Calculated properties

## cubic PbTiO<sub>3</sub> (No. 221), started as Pmmm
PBE0 results
theoretical bandgap: 3.5 eV

## ordered Sb<sub>2</sub>S<sub>1.5</sub>Te<sub>1.5</sub> (No. 12), +2% biaxial strain in the (001) plane
PBE+D3(BJ) results
strain-induced change in total energy: 4.139 meV atom⁻¹
average in-plane stress (σ<sub>xx</sub> + σ<sub>yy</sub>)/2 (tensile > 0): 1.151 GPa

## Ba2BiTaO6 (R-3), +1% biaxial strain in the (0001) plane
PBEsol results
effective mass of electrons: 0.49 m₀

## Na8Ti3SnO12 (C2), at 2 GPa
HSE03 results
theoretical minimum direct energy gap: 4.487 eV

## gallium aluminum arsenide GaAl<sub>2</sub>As<sub>3</sub> (No. 63), at 8 GPa
PBEsol results
D(E) averaged from about 0.4 eV below to about 0.4 eV above E<sub>F</sub>: 0.384 states/eV per atom

## potassium lanthanum titanium oxide KLaTi<sub>2</sub>O<sub>6</sub> (No. 38)
PBE results
enthalpy of formation: -3.0 eV/atom

## InSbSTe<sub>2</sub>, atomically thin sheet
PET-OMat-S (machine-learned potential) results
enthalpy of formation: -0.2 eV/atom

## tin copper oxide SnCuO<sub>2</sub> (No. 99)
vdW-DF-C09 results
remark: doubtful: it relaxed to a cell whose proportions differ from the given one's by over 8%
mean atomic volume: 14 A^3/atom

## rock-salt MgSe
r2SCAN results
enthalpy of formation: -1.5 eV/atom
experiment: formation enthalpy = -293 kJ/mol (powder, tabulated experimental enthalpy)

## magnesium cadmium zinc oxide MgCdZn<sub>2</sub>O<sub>4</sub> (No. 156), +2.25% uniaxial strain along [11-20], other dimensions held
SevenNet-0+D3(BJ) (machine-learned potential) results
strain-induced change in total energy: 3.238 meV atom⁻¹
axial stress under uniaxial loading (tensile positive): 3.470 GPa

## strontium manganese arsenide SrMn<sub>2</sub>As<sub>2</sub> (No. 164), -1% biaxial strain in the (0001) plane
PBEsol results
remark: not the ground state
total magnetic moment per atom: 0.9 μB/atom

## ordered W<sub>0.8</sub>Mo<sub>0.2</sub>C (No. 8), -1% uniaxial strain along [010]
PBEsol results
mean atomic volume: 10 A^3/atom

## CoMnCl2Br2 (C2/m)
rVV10 results
remark: not the ground state
mean atomic volume: 24 A^3/atom

## ordered Ge<sub>0.2</sub>Si<sub>0.8</sub>C (No. 160)
SevenNet-0 (machine-learned potential) results
mean atomic volume: 11 A^3/atom

## FeCoNi2 (I-4m2)
PBE results
D(E) averaged from about 0.2 eV below to about 0.2 eV above E<sub>F</sub>: 1.061 states/eV per atom
average Fermi velocity: 2.476 10⁵ m/s
near-E<sub>F</sub> spin polarization: -69.20 %
maximum spin magnetic moment on a single atom: 2.679 μB
Drude plasma energy ħω_p averaged over directions: 5.774 eV
in-plane Drude plasma frequency: 5.748 eV

## wurtzite ZnO (P63mc), -1.5% uniaxial strain along [11-20]
PET-OMat-S+D3(BJ) (machine-learned potential) results
mean atomic volume: 12 A^3/atom
experiment: unstrained ZnO (P63mc): volume = 11.90 Å³/atom (293 K, diffraction)

## NbSiC<sub>2</sub> (No. 156), P3m1 order with 38% unlike pairs
SCAN results
D(E) averaged from about 0.4 eV below to about 0.4 eV above E<sub>F</sub>: 0.336 states/eV per atom

## tantalum vanadium sulfide TaVS<sub>5</sub> (No. 6)
PBEsol results
volumetric mass density: 4.652 g/cm^3
average nearest-neighbour interatomic distance: 2.282 Å
lattice parameter a: 4.591 Å
lattice constant b: 4.154 Å
unit-cell parameter c: 7.343 Å
β (conventional cell): 91.52 deg

## magnesium silicide Mg<sub>2</sub>Si (No. 225)
PBEsol results
remark: doubtful: the gap is so narrow that the bands may be crossed or inverted
theoretical bandgap: 0.1 eV
experiment: band gap = 0.79 eV

## lead indium oxide PbIn<sub>2</sub>O<sub>4</sub> (No. 40), +0.75% shear strain between [001] and [010]
HSE06@PBE results
theoretical bandgap: 3.6 eV

## CoAgCu2 (R-3m)
PBE results
total magnetic moment per atom: 0.4 μB/atom

## cubic BaTiO3 (Pm-3m), -2% uniaxial strain along [001]
LDA results
mean atomic volume: 12 A^3/atom
experiment: unstrained BaTiO3 (Pm-3m): volume = 12.86 Å³/atom (diffraction)

## strontium cobalt arsenide SrCo<sub>2</sub>As<sub>2</sub> (No. 139)
MACE-MPA-0 (machine-learned potential) results
mean atomic volume: 18 A^3/atom

## L12 Ni3Ge (Pm-3m)
PBE results
min. optical phonon freq. at Γ (imag. as negative): 158.8 cm⁻¹

## t-HfO<sub>2</sub>, -1% biaxial strain in the (001) plane
rSCAN results
mean atomic volume: 11 A^3/atom
experiment: unstrained HfO2 (P21/c): volume = 11.53 Å³/atom (diffraction)

## CsSnClI<sub>2</sub> (No. 47), +1% biaxial strain in the (001) plane, other dimensions held
optB88-vdW results
theoretical bandgap: 1.7 eV

## ZnSiN<sub>2</sub> (No. 166)
PET-OMAD-S+D3(BJ) (machine-learned potential) results
remark: without LO-TO splitting
top zone-centre optical mode: 750 cm⁻¹

## TiGeO<sub>4</sub> (No. 30)
vdW-DF-cx results
remark: doubtful
orientationally averaged effective hole mass (harmonic average): 1.846 m₀

## calcium magnesium chloride CaMgCl<sub>4</sub> (No. 12), +1% uniaxial strain along [010]
PBE+D3(BJ) results
mean atomic volume: 25 A^3/atom

## ordered Ta<sub>0.5</sub>Nb<sub>0.5</sub>N (No. 25), at 15 GPa
PBE results
D(E) averaged from about 0.2 eV below to about 0.2 eV above E<sub>F</sub>: 0.069 states/eV per atom

## InGaAl2O6 (R3), -2.4% (10-10) biaxial strain
HSE06@PBE results
theoretical minimum direct energy gap: 5.281 eV

## hafnium niobium nitride HfNbN<sub>2</sub> (No. 187)
PET-MAD-S 1.6 (machine-learned potential) results
remark: without LO-TO splitting
top zone-centre optical mode: 667 cm⁻¹